Calculated properties

Tl12Sb in Im-3 by r²SCAN → E_f 0.01 eV atom⁻¹
Si3C in P-4m2 by r²SCAN → E_f 0.26 eV atom⁻¹
LiBi in P4/mmm by LDA → E_f -0.43 eV atom⁻¹
alpha-zinc diphosphide in P4_32_12 by r2SCAN+rVV10 → E_f -0.31 eV atom⁻¹ [experiment: formation enthalpy = -101.7 kJ/mol (tetragonal, 298 K)]
Y2CSe in R-3m by HSE06 → E_f -1.34 eV atom⁻¹
ZnCoSi2O6 in C2/c by r2SCAN+U → E_f -2.47 eV atom⁻¹
La4Pt2I3 in P-3m1 by HSE06+D3 → E_f -1.36 eV atom⁻¹
vanadium ditelluride in P-3m1 by r2SCAN+rVV10 → E_f -0.44 eV atom⁻¹
Cu2InBS4 in I-4 by r²SCAN → E_f -0.52 eV atom⁻¹
Sc4HgS2 in Cmcm by r²SCAN → E_f -1.41 eV atom⁻¹
ZnIn2SnSb4 in I-42m by r2SCAN+rVV10 → E_f -0.14 eV atom⁻¹
Ti2Cu in I4/mmm by r²SCAN → E_f -0.12 eV atom⁻¹ [experiment: formation enthalpy = -24.6 kJ/mol, or -0.08499 eV/atom (calorimetry)]
CdSnI4 in R-3m by HSE06+D3 → E_f -0.59 eV atom⁻¹
cesium ruthenate in Pnma by r²SCAN → E_f -1.50 eV atom⁻¹
Zn2PtO4 in Imma by r2SCAN+rVV10 → E_f -1.26 eV atom⁻¹
LiNi2Si in Fm-3m by r²SCAN → E_f -0.48 eV atom⁻¹
wurtzite-stannite Cu2CdSiSe4 by HSE06+D3 → E_f -0.48 eV atom⁻¹
Sr4IrO6 in R-3c by r²SCAN → E_f -2.50 eV atom⁻¹
Tl3P11 in Cm by HSEsol → E_f 0.05 eV atom⁻¹
MgCoNi in Cmcm by r²SCAN → E_f -0.07 eV atom⁻¹
MnFeAl in P4/nmm by r²SCAN → E_f -0.19 eV atom⁻¹
TcCuAl2 in P4/mmm by r²SCAN → E_f -0.42 eV atom⁻¹
ScTe5 in P2_1/c by r²SCAN → E_f -0.47 eV atom⁻¹
BaGa4O7 in Pnma by r²SCAN → E_f -2.27 eV atom⁻¹
YScS2 in R-3m by r²SCAN → E_f -2.17 eV atom⁻¹
CaY4Si3O13 in P6_3 by r²SCAN → E_f -3.58 eV atom⁻¹
Pr4SnBi2 in I-42d by r2SCAN+rVV10 → E_f -1.02 eV atom⁻¹
PdCrTiO6 in P4_2nm by r2SCAN+U → E_f -1.94 eV atom⁻¹
wurtzite-derived Mg2PN3 by r²SCAN → E_f -1.12 eV atom⁻¹
Sc4S3 in Cmmm by r²SCAN → E_f -1.81 eV atom⁻¹
ordered Mg0.25Zn0.75S in P3m1 by r²SCAN → E_f -1.14 eV atom⁻¹
Y3AlO6 in Cmc2_1 by r²SCAN → E_f -3.74 eV atom⁻¹